First-principles data

| Formula | Space group | Case | Method | Remark | Result | lab value |
|---|---|---|---|---|---|---|
| MgZnO2 | Cm | (010) surface, 5.0 Å film | PBE | - | VBM depth below vacuum 5.63 eV | - |
| BaCuF₄ | Cmc2₁ | - | PBEsol | doubtful | magnetization M 0.17 Bohr magnetons per atom | - |
| cuprite-structure argentous oxide | - | (111) surface plane, 5.4 Å film | HSE06+D3(BJ)-ATM | - | conduction band minimum below the vacuum level 4.05 eV | - |
| AgIn | C2/m | - | r2SCAN | - | lattice parameter a 5.111 Å; lattice parameter b 3.562 Å; unit-cell edge length c 4.920 Å; density 8.808 g/cm^3; mean distance to the closest neighbouring atom 2.864 Å; conventional unit-cell parameter β 110.4 ° | - |
| rhombohedral Sb | R-3m | (0001) surface, 7.4 Å film | PBE | doubtful | average DOS within approximately ±0.2 eV of the Fermi level 0.089 states/eV per atom | - |
| rock-salt strontium selenide | Fm3̄m | (110) surface plane, 11.0 Å film | r2SCAN | - | mean distance to the closest neighbouring atom 3.063 Å; z_max − z_min of the slab's atomic positions 8.860 Å; closest atom–atom distance 3.012 Å | - |
| SrGaAl | P6̄m2 | - | PBEsol | - | average DOS within approximately ±0.2 eV of the Fermi level 0.537 states/eV per atom; Fermi-surface average of vF 4.729 10⁵ m/s | - |
| TiWRh₂ | P4/mmm | (110) surface plane, 3.9 Å film | r2SCAN | doubtful: it includes the strain energy of another functional's geometry | surface energy 2.40 J/m² | - |
| Heusler Co₂MnGa | Fm3̄m | - | PBE | doubtful | spin polarization ratio near the Fermi energy 57.77 % | - |
| Cs2PtC2 | P-3m1 | Cu substituting for Pt, 1 in 6 | HSE06 | doubtful | total magnetization of the cell 0.000 μB; maximum site-projected spin moment 0.000 μB | - |
| MnP₂SnS₆ | C2 | - | rev-vdW-DF2 | - | direction-averaged hole mass mh (harmonic mean) 0.963 m0; maximum site-projected spin moment 4.201 μB | - |
| NbWSe₄ | Pmn2₁ | - | LDA | doubtful: it includes the strain energy of another functional's geometry | formation enthalpy -0.62 eV atom⁻¹ | - |
| RuCuAl₄ | R3̄m | neutral missing Cu atom, 24-atom cell | PBEsol | - | average DOS within approximately ±0.4 eV of the Fermi level 0.394 states/eV per atom | - |
| lithium bismuthate (LiBiO₃) | R3̄c | (112̄0) surface plane, 10.8 Å film | PBE | doubtful: the gap is so narrow that the bands may be crossed or inverted | calculated Eg (direct) 0.102 eV | bulk LiBiO3 (Pccn): optical gap = 1.7 eV (diffuse reflectance) |
| ordered Mg₀.₂₅Zn₀.₇₅O | P3m1 | (112̄0) surface plane, 6.6 Å film | PBE | - | calculated band gap 1.78 eV | Mg0.25Zn0.75O (alloy, P63mc): band gap = 3.83 eV (film, optical absorption) |
| BeZnO₂ | P3m1 | (112̄0) surface plane, 4.5 Å film | HSE06@PBE | - | VBM depth below vacuum 7.61 eV | - |